C4H8Cl4O2Re (C2/c): calculated and measured properties

Volume: calculated: r²SCAN+rVV10 12.62 Å³/atom | measured: 13.38 Å³/atom (193 K, diffraction)